First-principles data

With r2SCAN+rVV10, we obtain for MgHgS2 (P-4m2) an average volume per atom of 23.9 A^3/atom. With r2SCAN+rVV10, we obtain for Cl6 Pb4 S1 (Cm) an average volume per atom of 26.6 A^3/atom. With r2SCAN meta-GGA, we obtain for calcium zirconium oxide (R3c) an average volume per atom of 13.2 A^3/atom. When CaZrO3 (Pm-3m) is measured, the volume is 12.99 Å³/atom (diffraction). Calculations on O5 Y2 Zr1 (P2$_{1}$/c) with PBE0 yield an average volume per atom of 13.3 A^3/atom. With r2SCAN+rVV10, we obtain for half-Heusler LiMgSb an average volume per atom of 24.1 A^3/atom. With r2SCANh, we obtain for TiV2O4 (Fd-3m) an average volume per atom of 10.9 A^3/atom. With HSEsol, we obtain for Cu1 Pb7 Sn8 Te16 (P1) an average volume per atom of 32.0 A^3/atom. Calculations on Ni1 O6 Te1 Ti1 (P4$_{2}$nm) with r2SCAN+U yield an average volume per atom of 10.8 A^3/atom. With r2SCAN+rVV10, we obtain for Ga1 Na1 Se4 Zn2 (I-42m) an average volume per atom of 24.3 A^3/atom. Calculations on Al1 Cd1 Hf4 In10 (P4mm) with r2SCAN+rVV10 yield an average volume per atom of 21.2 A^3/atom. With HSEsol, we obtain for Ag2 Ge1 Hg1 S1 Te3 (Cm) an average volume per atom of 28.6 A^3/atom. Calculations on B1 Ce1 Co4 (P6/mmm) with r2SCAN meta-GGA yield an average volume per atom of 12.4 A^3/atom. Experimentally, B1 Ce1 Co4 (P6/mmm) has a volume of 12.53 Å³/atom (diffraction). Calculations on Ca2 Li4 Mg1 N6 Si2 (C2/m) with r2SCAN+rVV10 yield an average volume per atom of 10.6 A^3/atom. Calculations on Hg3 Mg8 Se12 Sr1 (P1) with HSEsol yield an average volume per atom of 27.4 A^3/atom. With r2SCANh, we obtain for Cd1 Mg17 S18 Se18 Zn18 (P3m1) an average volume per atom of 22.8 A^3/atom. Calculations on copper zinc silicon selenide (Pmn2$_{1}$) with r2SCAN+rVV10 yield an average volume per atom of 20.9 A^3/atom. With DFT (PBEsol), we obtain for Zr3P (P42/n) an average volume per atom of 19.0 A^3/atom. With r2SCAN+rVV10, we obtain for Cs3NbCl8 (P63mc) an average volume per atom of 32.4 A^3/atom. Calculations on orthorhombic germanium monosulfide (spin-paired calculation) with r2SCAN+rVV10 yield an average volume per atom of 21.1 A^3/atom. Measurements on GeS (Pnma) find a volume of 20.48 Å³/atom (diffraction). With r2SCAN+U, we obtain for CuNiMnO4 (P4122) an average volume per atom of 10.1 A^3/atom. With r2SCANh, we obtain for Bi3 Ho1 O18 Si6 (P3) (spin-paired calculation) an average volume per atom of 13.4 A^3/atom. Calculations on spinel cadmium thioaluminate (Fd-3m) with r2SCAN meta-GGA yield an average volume per atom of 19.5 A^3/atom. In the lab, CdAl2S4 (I-4) shows a volume of 22.82 Å³/atom (diffraction). Calculations on K1 Lu1 O2 (R-3m) with r2SCAN meta-GGA yield an average volume per atom of 15.2 A^3/atom. With r2SCAN meta-GGA, we obtain for Pd2 W1 (Immm) an average volume per atom of 14.8 A^3/atom.